Formula & Space group & Case & Functional & Remark & Result & experimental value \\
\hline
Mg6Te5S & P31m & - & PBEsol & - & static ε$_r$ 8 & - \\
ordered In$_{0.5}$Ga$_{0.5}$S$_{0.75}$Se$_{0.25}$ & R3m & +1% equibiaxial strain in (0001) & HSE06+D3(BJ) & - & lowest q = 0 optical phonon frequency ν$_{opt}$ (minus sign if imaginary) 24.40 cm^-1 & - \\
ordered ZnS$_{0.6}$Te$_{0.4}$ & C2 & -3% axial strain in the [010] direction & Stillinger-Weber (force field) & - & atomic volume 23 Å3/atom & - \\
FeLiF$_4$ & Cmmm & -0.8% axial strain in the [100] direction & r2SCAN & - & maximum phonon frequency at Γ (simulation cell) 554.9 cm^-1; maximum spin magnetic moment on a single atom 4.111 Bohr magnetons; strain energy 0.383 meV per atom; applied uniaxial stress (σ > 0 for tension) -1.450 GPa & - \\
La$_2$SeSCl$_2$ & Pmn2$_1$ & - & r2SCAN & - & hole eff. mass (directional harmonic avg.) 0.758 mₑ; maximum phonon frequency at Γ (simulation cell) 249.9 cm^-1; energy relative to the composition-weighted average of LaSeCl and LaSCl in their Pnma forms 5.618 meV per atom & - \\
NaLiBe2Sb2 & P-3m1 & +3.6% uniaxial strain along [11-20], other dimensions held & HSE06 & - & lowest q = 0 optical phonon frequency ν$_{opt}$ (minus sign if imaginary) 50.40 cm^-1 & - \\
ScZnPO & R-3m & - & r2SCAN & without LO-TO splitting & highest phonon wavenumber at q = 0 (without LO–TO splitting) 540 cm^-1 & - \\
Ti4ZrV3Ge4 & I-42m & - & PET-MAD-S 1.6 (machine-learned potential) & - & maximum phonon frequency at Γ (simulation cell) 340.1 cm^-1; energy relative to the composition-weighted average of TiVGe and TiZrGe in their P4/nmm forms 39.97 meV per atom & - \\
RhAgSe$_2$ & R-3m & - & PET-OMAD-S (machine-learned potential) & - & lowest q = 0 optical phonon frequency ν$_{opt}$ (minus sign if imaginary) 46.38 cm^-1 & - \\
Mg5SSe4 & Immm & +1.2% uniaxial strain along [010] & HSE06 & - & calculated E$_{gap}$ 2.7 eV & - \\
monoclinic PbPtO4 & #10 & on the lattice of SnPtO4 & HSE06 & - & calculated min. direct gap 2.217 eV & - \\
Al & - & -3.6% strain along [111], no Poisson relaxation & WC & - & density of states within about 0.2 eV of the Fermi energy 0.367 states/eV per atom; avg. Fermi velocity v$_F$ 14.82 10⁵ m/s; direction-averaged ω$_p$ 12.41 eV; unscreened plasma energy in the basal plane 12.60 eV; Drude plasma frequency for light polarized along c 12.04 eV; ρ$_{0λ}$ averaged over transport directions 5.052 10⁻¹⁶ Ω m² & unstrained Al (Fm-3m): plasma energy 12.5 eV (298 K, intraband Drude strength, optical), plasma energy 15.2 eV (from fit of measured dielectric function to free-electron model, optical), product of resistivity and mean free path 7.6 10⁻¹⁶ Ω m² (single crystal, by Fuchs' model, residual resistivity against thickness) \\
GaN & - & +2.4% axial strain in the [1-100] direction & r2SCAN & - & lowest q = 0 optical phonon frequency ν$_{opt}$ (minus sign if imaginary) 139.6 cm^-1; mean phonon thermal conductivity κ$_{ph}$ at a temperature of 300 K 208.4 W m-1 K-1; κ$_L$ perpendicular to c at room temperature 208.2 W m-1 K-1; κ$_L$ along the c axis at room temperature 208.7 W m-1 K-1; average lattice thermal conductivity of the isotopically pure crystal at room temperature 286.8 W m-1 K-1 & GaN (P63mc): thermal conductivity 2 W/(cm K), or 200 W/(m K) (single crystal, 1e+18 carriers per cm³, in the basal plane, 298 K, n-type, laser flash); unstrained GaN (P63mc): thermal conductivity 200 W/(m K) (along c); unstrained GaN (wurtzite, P63mc): thermal conductivity 2.3 W/(cm K), or 230 W/(m K) \\
Sb$_2$Se$_2$Te & R-3m & - & rVV10 & without LO-TO splitting & highest phonon wavenumber at q = 0 (without LO–TO splitting) 178 cm^-1 & - \\
BiCdBaK$_2$Sb & I2$_1$2$_1$2$_1$ & - & optB88-vdW & - & atomic volume 41 Å3/atom & - \\
ordered Na$_{0.5}$K$_{0.5}$In$_{0.5}$Ga$_{0.5}$F$_3$ & F-43m & - & r²SCAN+D3(BJ)-ATM & - & atomic volume 14 Å3/atom & - \\
HfSeH$_2$ & R3m & under biaxial strain of -2.25% in the (0001) plane, other dimensions fixed & rev-vdW-DF2 & - & strain energy 12.80 meV per atom; average in-plane stress (tensile positive) -8.176 GPa & - \\
PdNiV$_4$ & Cmmm & +3% equibiaxial strain in (001) & WC & - & density of states within about 0.2 eV of the Fermi energy 1.131 states/eV per atom & - \\
ordered HfS$_{0.5}$SeTe$_{0.5}$ & P3m1 & - & TM & - & density of states within about 0.2 eV of the Fermi energy 0.182 states/eV per atom & - \\
ordered In$_{0.25}$Al$_{0.75}$P$_{0.25}$As$_{0.75}$ & Pmm2 & P = 8 GPa & evGW@r²SCAN & - & calculated E$_{gap}$ 2.0 eV & - \\
Al$_2$PTaO$_8$ & Cmmm & - & PBEsol & - & hole eff. mass (directional harmonic avg.) 1.839 mₑ; G$_{Hill}$ 145.9 GPa; E$_{VRH}$ 363.3 GPa; isotropic Poisson ratio (VRH) 0.245; polycrystalline longitudinal sound velocity 8.526 km s⁻¹ & - \\
ordered HgS$_{0.6}$Te$_{0.4}$ & I-4m2 & - & PBEsol & - & lowest q = 0 optical phonon frequency ν$_{opt}$ (minus sign if imaginary) 11.33 cm^-1 & - \\
ScCsSe$_2$ & C2/c & - & r2SCAN & - & average electron effective mass 1.54 mₑ & - \\
ordered MgSi$_{0.5}$Ge$_{0.5}$Se$_3$ & R3 & - & LDA & - & atomic volume 21 Å3/atom & - \\
ordered Si$_{0.125}$Ge$_{0.875}$ & P-4m2 & P = 2 GPa & r2SCAN & - & atomic volume 22 Å3/atom & - \\
ilmenite-type ZnGeO$_3$ & R-3 & - & PBEsol & - & static ε$_r$ 15 & - \\
Pb$_3$Sn$_3$Si$_2$ & P3m1 & -0.5% equibiaxial strain in (0001) & PBEsol & - & atomic volume 33 Å3/atom & - \\
MoN & P6$_3$/mmc & +1% strain along [0001], no Poisson relaxation & HSE06 & without LO-TO splitting & highest phonon wavenumber at q = 0 (without LO–TO splitting) 629 cm^-1 & - \\
CaNaAsO$_4$ & I-4 & - & HSE12s & - & calculated min. direct gap 6.078 eV & - \\
TaBaO$_3$ & Pm-3m & with the lattice vectors of BaScO$_3$ & r2SCAN & - & density of states within about 0.2 eV of the Fermi energy 0.259 states/eV per atom; direction-averaged ω$_p$ 4.613 eV; ρ$_{0λ}$ averaged over transport directions 15.72 10⁻¹⁶ Ω m² & - \\
Y6CoO12 & R-3 & - & PBEsol & - & elastic stiffness coefficient c$_{44}$ 55.80 GPa; maximum spin magnetic moment on a single atom 1.567 Bohr magnetons; isotropic Poisson ratio (VRH) 0.342; polycrystalline longitudinal sound velocity 6.499 km s⁻¹; transverse sound velocity v$_t$ of the polycrystalline aggregate 3.183 km s⁻¹; Θ$_D$ (elastic) 454.4 K & - \\
HgHCl & P1 & - & r²SCAN+D3(BJ) & - & average electron effective mass 0.64 mₑ & - \\